DFT results

crystal & space group & functional & mean atomic volume [Å³ per atom] & measured \\
\hline
Eu$_{2}$CuZnSn$_{2}$ & P3m1, trigonal & r2SCAN+rVV10 & 24.2 & - \\
rhombohedral lanthanum chromium oxide & - & r²SCAN & 11.7 & volume 11.79 Å³/atom (diffraction) \\
SrCaFe2O5 & C2 & PBE+U & 13.4 & - \\
CoNbF$_{6}$ & P$\bar{1}$, triclinic & r2SCAN+U & 13.8 & - \\
Tl$_{4}$SBr$_{2}$ & P4mm, tetragonal & r2SCAN+rVV10 & 31.1 & - \\
In2ZrF6 & C2/c & GGA-PBE & 23.7 & - \\
ScTaPt$_{2}$Sn$_{2}$ & I$\bar{4}$2d, tetragonal & r²SCAN & 20.7 & - \\
Gd2O2(SO4) & C2/c & r²SCAN & 12.2 & - \\